crystal; space group; case; expt.; theory; remark; result
Mg10Si3O14(OH)4; Pnn2, orthorhombic; -; -; AM05; -; "C33 266 GPa; C44 83.8 GPa; C66 83.0 GPa"
YbAgGe; P-62m, hexagonal; -; a = 7.052, c = 4.139 Å (diffraction); HSE06+D3; -; "lattice parameter a 6.928 angstrom; c-axis lattice parameter 4.344 angstrom"
Sm4GaSbS9; Aea2, orthorhombic; structure from r2SCAN relaxation; band gap 2.23 eV (orthorhombic); r²SCANh; 4f levels left out; computed direct gap Eg^dir 3.18 eV
neodymium(III) phosphate (NdPO4); P21/c, monoclinic; using the r2SCAN-rVV10 relaxed structure; refractive index 1.793 (monazite, at 589 nm, least principal value, natural mineral); r²SCAN; of the electrons alone, at long wavelengths; "refractive index n 1.82; optical birefringence 0.0678"
alpha-trizinc diphosphide; P42/nmc, tetragonal; -; band gap 1.5 eV (300 K, direct); revPBE; -; computed direct gap Eg^dir 0.38 eV
full-Heusler Ru2VGe; -; -; -; BLYP; -; lattice parameter a 6.118 angstrom
cuprostibite (dicopper antimonide); -; -; formation enthalpy -0.0396 eV/atom (298 K); GGA-PBE; -; formation enthalpy 0.02 eV per atom
HgCl; I4/mmm; -; -; DFT-LDA; the highest of several in any direction; LO phonon frequency at Γ 277 cm-1
cubic germanium(II) telluride; Fm-3m, cubic; -; GeTe (R3m): cohesive energy 589 kJ/mol (heats of formation); r²SCAN; -; E_coh 3.07 eV per atom
C15 PrPt2; -; structure from r2SCAN relaxation; -; RPA; -; formation enthalpy -1.06 eV per atom
FeAl2O4; Fd-3m; -; C44 133.5 GPa (single crystal, MHz ultrasonics); BEEF-vdW; -; "C33 248 GPa; C44 110 GPa; C66 110 GPa"
BaZnP2O7; P-1; -; -; HSE06+D3; -; ε(0) 8.7
BeAl2O4; Pnma; -; -; GGA-PBE; -; high-frequency dielectric constant 3.18
CuSe3Br; Pmna, orthorhombic; -; -; rVV10; -; bulk modulus K 24 GPa
rock-salt indium(II) telluride; -; -; volume 29.22 Å³/atom (diffraction); r²SCAN+rVV10; -; mean atomic volume 29.6 Å3/atom
ureyite (NaCrSi2O6); -; -; volume 10.46 Å³/atom (diffraction); r²SCAN+U; -; mean atomic volume 10.5 Å3/atom
NaIn(TeO3)2; Pbca; -; a = 8.265, b = 13.568, c = 10.673 Å (298 K, diffraction, on the paper's own axes); rVV10; -; "lattice parameter a 8.292 angstrom; lattice parameter b 13.848 angstrom; c-axis lattice parameter 10.812 angstrom"
tungsten(VI) oxytetrafluoride (WOF4); P-1, triclinic; -; -; PBE0; it relaxed far from the starting structure; computed direct gap Eg^dir 7.38 eV
Heusler Ni2HfGa; -; -; -; BLYP; -; formation enthalpy -0.48 eV per atom
Mo2N; I41/amd; -; a = 4.21, c = 8.06 Å (tetragonal); r²SCAN+D4; -; "lattice parameter a 4.246 angstrom; c-axis lattice parameter 7.900 angstrom"
α-caesium lead chloride; -; -; volume 35.22 Å³/atom (diffraction); r²SCAN; -; mean atomic volume 36.5 Å3/atom
sylvite (muriate of potash); -; -; volume 31.15 Å³/atom (diffraction); HSE; -; mean atomic volume 31.9 Å3/atom
L12 TaRh3; -; -; -; SCAN; -; net magnetization 0.00 μ_B/atom
CsNbB2O6; Pmn21; -; a = 7.527, b = 3.988, c = 9.717 Å (diffraction, on the paper's own axes); GGA-PBE; -; "lattice parameter a 7.630 angstrom; lattice parameter b 4.080 angstrom; c-axis lattice parameter 9.869 angstrom"
Ba2ZnV2O8; P21/c; on the r2SCAN structure; -; HSE06 with spin-orbit coupling; -; computed direct gap Eg^dir 5.16 eV
spinel zinc manganese oxide; -; -; -; HSEsol; -; NAC-corrected ω_max at Γ 755 cm-1
zinc-blende InSb; F-43m; -; band gap 0.18 eV (cubic, 300 K); PBE0; -; computed direct gap Eg^dir 0.85 eV
barium manganese arsenide (BaMn2As2); I4/mmm, tetragonal; -; -; r²SCAN+D4; -; formation enthalpy -0.99 eV per atom
mullite-type Bi2Ga4O9; -; -; volume 13.00 Å³/atom (diffraction); PBE+D3; -; mean atomic volume 13.3 Å3/atom
LaAl; Cmcm, orthorhombic; -; -; r²SCAN0; -; "lattice parameter a 9.439 angstrom; lattice parameter b 7.816 angstrom; c-axis lattice parameter 5.776 angstrom"
Na3Li(SO4)2·6H2O; R3c, rhombohedral; -; -; HSE; -; computed direct gap Eg^dir 7.00 eV
Pb5Ge3O11; P3; -; C33 93 GPa (298 K, ultrasonic pulse superposition), C44 22.4 GPa (298 K, ultrasonic pulse superposition), C66 21.1 GPa (298 K, ultrasonic); LAK; -; "C33 85.7 GPa; C44 19.9 GPa; C66 20.2 GPa"